Calculated properties

[GGA-PBEsol] VRh (Pmma, #51) (remark: without LO-TO splitting): highest zone-center phonon = 257 cm⁻¹
[PET-OMAD-S (machine-learned potential)] LaSi2TaO8 (I-4m2, #119) (remark: without LO-TO splitting): highest zone-center phonon = 1016 cm⁻¹
[PET-MAD-S 1.6+D3(BJ) (machine-learned potential)] Zn2SeTe (P3m1, #156) (remark: without LO-TO splitting): highest zone-center phonon = 239 cm⁻¹
[GGA-PBEsol] CaTaP2 (R-3m, #166) (remark: without LO-TO splitting): highest zone-center phonon = 373 cm⁻¹
[GGA-PBEsol] MgScAu2 (P63/mmc, #194) (remark: without LO-TO splitting): highest zone-center phonon = 298 cm⁻¹
[HSE06 hybrid DFT] InAlGa2S6 (Cm, #8) (remark: without LO-TO splitting): highest zone-center phonon = 402 cm⁻¹
[PET-OMat-S (machine-learned potential)] Li6YLuAs4 (C2/m), +2% biaxial strain in the (100) plane (remark: without LO-TO splitting): highest zone-center phonon = 428 cm⁻¹
[r2SCAN meta-GGA] Ti4VC4 (I4/m, #87) (remark: without LO-TO splitting): highest zone-center phonon = 731 cm⁻¹
[vdW-DF3-opt2] Rb2SF4Br2 (I4/mmm, #139) (remark: without LO-TO splitting): highest zone-center phonon = 473 cm⁻¹
[HSE06 hybrid DFT] LiBiH6 (P312, #149) (remark: without LO-TO splitting): highest zone-center phonon = 1619 cm⁻¹
[PET-MAD-S 1.6 (machine-learned potential)] K3Ag2AuF6 (C2/m, #12) (remark: without LO-TO splitting): highest zone-center phonon = 521 cm⁻¹
[PET-OMat-S (machine-learned potential)] ZrCoAs (F-43m, #216), -1.2% (001) biaxial strain (remark: without LO-TO splitting): highest zone-center phonon = 255 cm⁻¹
[GGA-PBEsol] YRu2GeSi (I4mm), +3% biaxial strain in the (001) plane, other dimensions held (remark: without LO-TO splitting): highest zone-center phonon = 367 cm⁻¹
[r2SCAN meta-GGA] Ti2N2S (I4/mmm, #139), lattice parameters set to Hf2N2S values (remark: without LO-TO splitting): highest zone-center phonon = 508 cm⁻¹
[MACE-MPA-0 (machine-learned potential)] HfTaGe (Fmmm, #69) (remark: without LO-TO splitting): highest zone-center phonon = 195 cm⁻¹
[PET-OMAD-S (machine-learned potential)] Ba4PbTeSe4 (I4/m, #87) (remark: without LO-TO splitting): highest zone-center phonon = 131 cm⁻¹
[GGA-PBEsol] zinc-blende HgSe, -3% (111) biaxial strain (remark: without LO-TO splitting): highest zone-center phonon = 138 cm⁻¹; vs experimental value: unstrained HgSe (F-43m): highest zone-centre phonon = 133 cm⁻¹ (90 K, Raman scattering)
[rVV10] PbC2N2S2 (P-1) (remark: without LO-TO splitting): highest zone-center phonon = 2028 cm⁻¹; vs experimental value: PbC2N2S2 (C2/c): highest zone-centre phonon = 2034 cm⁻¹ (powder, 295 K, Raman)
[GGA-PBEsol] Ag6Ga (C2/m, #12) (remark: without LO-TO splitting): highest zone-center phonon = 167 cm⁻¹
[GGA-PBEsol] LuScAs2O8 (I-4m2, #119) (remark: without LO-TO splitting): highest zone-center phonon = 883 cm⁻¹
[GGA-PBEsol] CaSnSeO6 (P312) (remark: without LO-TO splitting): highest zone-center phonon = 660 cm⁻¹
[GGA-PBEsol] TaPdGe (P-6m2) (remark: without LO-TO splitting): highest zone-center phonon = 251 cm⁻¹
[MACE-MPA-0 (machine-learned potential)] PtAgCu2 (Fm-3m, #225) (remark: without LO-TO splitting): highest zone-center phonon = 186 cm⁻¹
[HISS] Ti2Li (I4/mmm, #139) (remark: without LO-TO splitting): highest zone-center phonon = 325 cm⁻¹